compound	symmetry	case	experiment	functional	remark	result
monoclinic MgO₂Sn	Pm, No. 6	V_{O} (q = 0) defect (site 4 of 6), 24 atoms/cell	-	PBE0@PBE	-	theoretical largest eigenvalue gap in the neighborhood of the Fermi level 1.961 eV; theoretical energy gap between occupied and unoccupied states 1.961 eV
trigonal Al₃N₄Y(112̄0) surface	P3m1, No. 156	slab thickness = 8.2 Å	-	DFT (PBEsol)	-	VBM depth below vacuum 4.6 eV
hexagonal N₃Ta₂V(101̄1) surface	P6̄2m, No. 189	slab thickness = 7.2 Å	-	DFT (PBEsol)	-	average nearest-neighbour interatomic distance 1.948 Å; slab thickness between the outermost nuclei 6.380 Å; minimum interatomic distance 1.854 Å
2H-germanium(101̄0) surface	-	hydrogen-terminated film, 3.5 Å thick	-	DFT (PBE)	-	theoretical energy band gap 1.6 eV
monoclinic Ge₅SiTa₃	C2, No. 5	Nb_{Ta} defect (next to 7 Ge and 3 Si), sublattice concentration 1/9	-	r2SCAN meta-GGA	-	substitutional energy -0.4 eV
tetragonal lead(IV) sulfide	I4/mcm, No. 140	V_{Pb} (q = 0) defect, S-rich case, periodic cell with 24 atoms	-	DFT-LDA	doubtful: it includes the strain energy of another functional's geometry	formation energy E_f 0.5 eV
GaAlSb2	Cm	-	-	DFT (PBEsol)	-	mean Sb–neighbor distance (4 nearest neighbors) 2.659 Å
A-type lutetium oxide(0001) surface	P3̄m1, No. 164	slab thickness = 5.8 Å	-	DFT (PBEsol)	doubtful: it includes the strain energy of another functional's geometry	E_surf 0.9 J/m²
HfGeZrTiO8	P2	-	-	DFT (PBEsol)	-	formation enthalpy -3.0 eV atom⁻¹
orthorhombic CN₂Ta₃(010) surface	Amm2, No. 38	slab thickness = 18.4 Å	-	r2SCAN meta-GGA	-	mean density of states in a window of roughly ±0.2 eV centred on E_F 0.313 states/eV per atom
monoclinic CoGe₂Ir	P2₁, No. 4	-	-	PET-OMat-S (machine-learned potential)	-	arithmetic mean of the Voigt and Reuss shear moduli 36.74 GPa; polycrystalline Young's modulus (Hill) 99.56 GPa; ν (Hill average) 0.355; polycrystalline longitudinal sound velocity 3.748 km/s; transverse wave speed c_T in a polycrystalline solid 1.778 km/s; Debye temperature from elastic wave velocities 246.2 K
monoclinic NiPdSi₂(010) surface	P2₁/m, No. 11	slab thickness = 6.8 Å	-	DFT (PBEsol)	-	average nearest-neighbour interatomic distance 2.272 Å; slab thickness between the outermost nuclei 4.960 Å; minimum interatomic distance 2.199 Å
CdHg2Te3	Imm2	(010) surface, 20.8 Å film	-	revPBE+D3(BJ)	-	electron affinity χ 4.3 eV
ε-ZrH2	I4/mmm	neutral Zr vacancy, 24-atom cell, H-rich	-	optB86b-vdW	doubtful: it includes the strain energy of another functional's geometry	formation energy E_f 1.1 eV
trigonal InN₃Y₂	P3̄m1, No. 164	Y_{In} (q = 0) defect, 24 atoms/cell	-	r2SCAN meta-GGA	-	average displacement of first-nearest-neighbor atoms away from the defect site 0.014 Å; max. displacement of host atoms 0.040 Å
trigonal CNTiW	P3m1, No. 156	-	-	PET-MAD-S 1.6 (machine-learned potential)	without LO-TO splitting	maximum zone-center phonon frequency (no LO-TO splitting) 732 cm⁻¹
tetragonal silver gallium sulfide(110) surface	-	slab thickness = 6.1 Å	-	r2SCAN meta-GGA	-	E_surf 0.5 J/m²
orthorhombic HgMgTe₃Zn(100) surface	Imm2, No. 44	slab thickness = 6.7 Å	-	HSE06@PBE	-	theoretical direct band gap 2.026 eV
tetragonal H₄K₂Pd	I4/mmm, No. 139	-	-	DFT (PBEsol)	-	formation enthalpy -0.3 eV atom⁻¹
pyrite-type AlHO₂	-	N_{O} defect, sublattice concentration 1/16	-	r2SCAN+rVV10	-	theoretical largest eigenvalue gap in the neighborhood of the Fermi level 3.963 eV; theoretical energy gap between occupied and unoccupied states 1.989 eV
monoclinic ordered Hf₀.₅Zr₀.₅O₂	Pc, No. 7	-	-	r2SCAN meta-GGA	doubtful: it includes the strain energy of another functional's geometry	formation enthalpy -3.9 eV atom⁻¹
In₅Mg	-	(101̄0)-cut slab, t_film ≈ 10 Å, surface ∥ parent {11-20}_hex	-	DFT (PBEsol)	-	E_vac − E_F 4.0 eV
CoFe₃	-	(010)-cut slab, slab thickness ca. 8 Å, Miller indices {110} in the underlying cubic lattice, Cu substitution at the outermost Co positions	-	DFT (PBE)	-	E_vac − E_F 4.7 eV
tetragonal AsOYZn	P4/nmm, No. 129	-	band gap = 1.9 eV (optical)	HSE06@PBE	-	theoretical energy band gap 1.9 eV